Computed values

Experiment gives BaNiO2 (Cmcm) a = 5.73, b = 9.2, c = 4.73 Å (diffraction, on the paper's own axes). With HSE06, we obtain for BaNiO2 [Cmcm] a lattice constant a of 5.753 Å, a lattice constant b of 9.140 Å, a lattice constant c of 4.792 Å, a density of 6.011 g/cm³, a mean distance to the nearest neighbour of 2.075 Å and a shortest distance from Ni to its first shell of neighbours of 1.874 Å.

With HSE06, we obtain for BeNaAs [P4/nmm] a lowest optical phonon at the zone centre (negative if imaginary) of 110.0 cm⁻¹.

With PBEsol on HSE06 bands with spin–orbit coupling, we obtain for CdInPS [R3m] (remark: doubtful) a hole mobility at 300 K (in the basal plane) of 135.1 cm²/(V s), a hole mobility at 300 K (along c) of 28.34 cm²/(V s), a hole mobility at 300 K (along the stress) of 28.34 cm²/(V s) and a hole mobility at 300 K (across the stress, on average) of 135.1 cm²/(V s).

With LDA, we obtain for scandium tantalate [I4̄m2] a hole mass (harmonic mean over directions) of 1.649 m_e, a shear modulus (Hill average) of 52.36 GPa, a Young's modulus (Hill average) of 143.6 GPa, an elastic constant C11 of 431.8 GPa and an elastic constant C12 of 111.3 GPa.

With HSE06, we obtain for AlV [Cmmm] a volume of 13.9 Å³/atom.

With LDA, we obtain for Nb₂Si [I4/mcm] (using the Zr₂Si cell parameters) a density of states within about 0.2 eV of the Fermi level of 0.743 states/eV per atom.

With GFN1-xTB (tight binding), we obtain for SnSi₃ [P6̄m2] a lowest optical phonon at the zone centre (negative if imaginary) of 41.98 cm⁻¹.

In the lab, Mg2C3 (hexagonal) shows a formation enthalpy of 79.5 kJ/mol (298.15 K). With r2SCAN+SOC, we obtain for Mg2C3 [C2/m] (remark: doubtful: it includes the strain energy of another functional's geometry) an energy of formation of 0.04 eV/atom.

With HSE12s, we obtain for MoV₂N₃ [R32] (remark: without LO-TO splitting) a top optical phonon of 686 cm-1.

Calculations on Al₄Hf₂La [I4/mmm] with TPSS yield a volume of 20.8 Å³/atom.

With PET-MAD-S 1.6 (machine-learned potential), we obtain for Zn₂Cd₃S₄Te [R3m] a lowest optical phonon at the zone centre (negative if imaginary) of 28.87 cm⁻¹, a mean lattice thermal conductivity at 300 K of 6.207 W/(m K), a lattice thermal conductivity across the c axis at 300 K of 6.813 W/(m K), a lattice thermal conductivity along the c axis at 300 K of 4.996 W/(m K) and a mean lattice thermal conductivity at 300 K with a single isotope of each element of 6.385 W/(m K).

Calculations on SnNI [P4/nmm] (on the lattice of CeNI) with vdW-DF2 (remark: without LO-TO splitting) yield a top optical phonon of 506 cm-1.

Calculations on Al2Ga2PAs3 [Pmm2] with HSE06 yield a volume of 22.3 Å³/atom.

Calculations on Bi₄MgO₈ [P1̄] ((001) in-plane biaxial strain of +2%) with HSE06 yield a calculated band gap of 1.90 eV.

When unstrained ZrC (Fm-3m) is measured, the volume is 12.98 Å³/atom (298 K, diffraction). With HSE06, we obtain for rock-salt zirconium monocarbide ((110) in-plane biaxial strain of +3%) a volume of 13.5 Å³/atom.

Calculations on AlBN₂ [Cm] ((001) in-plane biaxial strain of -1.5%) with rev-vdW-DF2 yield an energy relative to the unstrained cell of 7.034 meV/atom and a mean in-plane stress, positive in tension of -8.309 GPa.

With r2SCAN+D3(BJ), we obtain for CsTiO6Br [P312] a lowest optical phonon at the zone centre (negative if imaginary) of 59.63 cm⁻¹, a mean electronic relative permittivity of 3.696 and a long-wavelength refractive index (mean over directions) of 1.923.

With TASK, we obtain for Zn₃CdO₄ [P4̄m2] a hole mass (harmonic mean over directions) of 0.605 m_e.

With PBEsol, we obtain for Si₇C [P4̄m2] ((110) in-plane biaxial strain of -2.4%) a volume of 16.8 Å³/atom.

Calculations on NbTaSi₂C₄ [P3m1] ((101̄0) in-plane biaxial strain of -3%) with TM (remark: doubtful) yield a density of states within about 0.2 eV of the Fermi level of 0.336 states/eV per atom.

With OFR2, we obtain for GaZnMg₆ [I4/mmm] a calculated band gap of 0.00 eV.

With HSE06, we obtain for aluminium tantalate [F4̄3m] a calculated smallest direct gap of 6.449 eV.

With LDA, we obtain for Ir4Ga3Si [P4/mmm] a density of states within about 0.2 eV of the Fermi level of 0.301 states/eV per atom.

With r2SCAN, we obtain for Rh₃InSrBaO₈ [R3m] an energy of formation of -1.64 eV/atom.

Calculations on AlGaP₂ [C2/m] (P = 2 GPa) with r2SCAN+D3(BJ) yield a volume of 20.0 Å³/atom.

Calculations on BiNi₄In₄Sb₃ [P4̄3m] with HSE06 yield a bulk modulus of 91 GPa.

With TASK, we obtain for WTa2S5Te [P3m1] a calculated band gap of 0.00 eV.

With PBEsol, we obtain for SnCd₇ [Fm3̄m] an energy of formation of 0.03 eV/atom.

Calculations on Cd₃MgS₃Se [P3m1] (P = 4 GPa) with PET-MAD-S 1.6 (machine-learned potential) yield a volume of 24.0 Å³/atom.

Calculations on CuY₂Mg [P4mm] (using the MgY₂Ag cell parameters) with WC yield a net moment of 0.00 μB/atom.

With HSE06, we obtain for Ni3Sn-type InSc₃ (remark: without LO-TO splitting) a top optical phonon of 246 cm-1.

Calculations on Ba₃As₂Sb [P6̄2m] with vdW-DF3-opt1 yield a calculated smallest direct gap of 0.321 eV.